[PBE+D3(BJ)] ordered WS0.25Se1.75 [P3m1, No. 156], neutral Se-on-W antisite (site 1 of 4), 36-atom supercell, elemental reference states: formation enthalpy = 4.92 eV
[DFT (r2SCAN)] Zr [Fm-3m, No. 225], (111)-oriented surface, 10.3-Å-thick slab: electron work function = 4.31 eV [experimental value: Zr (P63/mmc): work function 4.05 eV (thermionic)]
[DFT (r2SCAN)] TbLaCo4 [F-43m, No. 216], Y atom occupying a Tb lattice site, 1-in-4 replacement (remark: doubtful: it includes the strain energy of another functional's geometry): substitution energy E_sub = -0.24 eV
[DFT-PBE] In3GaTe2SeS, sheet: average distance from each atom to its closest neighbor = 2.614 angstrom, distance between the outermost atomic planes = 5.478 angstrom, cell parameter a = 4.143 angstrom, lattice constant b = 7.123 angstrom, average distance from In to its 4 nearest neighbors = 2.748 angstrom, average distance from Ga to its 4 nearest neighbors = 2.619 angstrom
[DFT-PBEsol] Zr2CN [P4/mmm, No. 123]: incompressibility = 254 GPa
[PBE+D3(BJ)] GaS [P-6m2, No. 187], sheet, number of layers: 4: ionisation energy = 5.71 eV [experimental value: GaS (P63/mmc): ionisation energy 6.5 eV (ultraviolet photoemission in ultrahigh vacuum)]
[PBE0@PBE] Li2TaNbN4 [C2/m], (010) surface, 7.6 Å film: ionisation energy = 5.31 eV
[DFT-PBE] ZnO [F-43m], (110) surface, 9.8 Å film: calculated energy gap = 1.16 eV [experimental value: bulk ZnO (zinc blende, F-43m): band gap 3.27 eV]
[PET-OMat-S (machine-learned potential)] Li8Na4Hg3Pb [Pm-3m]: polycrystalline transverse sound velocity = 1.333 km/s, elastic-constant Debye temperature TD = 161.1 K
[DFT (r2SCAN)] LaIrGe3 [I4mm, No. 107], (100)-oriented surface, 4.5-Å-thick slab: electron work function = 4.26 eV
[DFT-PBE] ordered BaZr0.5Ti0.5O3 [P4mm, No. 99]: formation energy per atom = -3.20 eV/atom
[SevenNet-0 (machine-learned potential)] Th2N2Se [I4/mmm], As substituting for Se, 1 in 5: substitution energy E_sub = 1.95 eV
[DFT (r2SCAN)] ordered AlAs0.5Sb0.5 [P-4m2, No. 115]: cell parameter a = 4.191 angstrom, unit-cell edge length c = 5.939 angstrom
[MACE-MPA-0 (machine-learned potential)] ordered Ga0.25Al0.75N [Cm, No. 8], (010)-oriented surface, 4.7-Å-thick slab: specific surface energy = 2.06 J/m^2
[DFT-PBE] CrB-type NiB, Cu atom occupying a Ni lattice site, 8.33% Cu-doped: DOS within ~0.4 eV of EF = 0.349 states/eV per atom
[DFT (LDA)] ordered WSe0.25Te1.75 [Pm, No. 6], sheet, number of layers: 2: electron work function = 4.56 eV